Shear modulus, by material and method

### Yb (Fm-3m)
| source | value | notes |
|---|---|---|
| PET-OMat-S (machine-learned potential) | 17.82 GPa | calculated |
| GGA-PBEsol | 10.45 GPa | calculated |
| r²SCAN | 5.51 GPa | calculated |
| experiment | 9.9 GPa | CRC handbook value |

### tetragonal perovskite BaTiO3
| source | value | notes |
|---|---|---|
| HSE06+D3 | 99.9 GPa | calculated |
| experiment | 67 GPa | tetragonal, polycrystal, 293 K, isotropic average from single-crystal data |
| experiment | 37 GPa | 298 K |
| experiment | 38 GPa | ceramic, 298 K, about 99% dense, ultrasonic |

### Mg2SiO4 (Fd-3m)
| source | value | notes |
|---|---|---|
| r²SCAN | 129 GPa | calculated |
| GGA-PBE | 113 GPa | calculated |
| HSE06 | 126 GPa | calculated |
| experiment | 119 GPa | ringwoodite |
| experiment | 120 GPa | ringwoodite, 298 K |
| experiment | 120.4 GPa | single crystal, Brillouin spectroscopy |

### V5Si3 (I4/mcm)
| source | value | notes |
|---|---|---|
| r²SCAN | 130 GPa | calculated |
| GGA-PBEsol | 130 GPa | calculated |
| experiment | 101 GPa | - |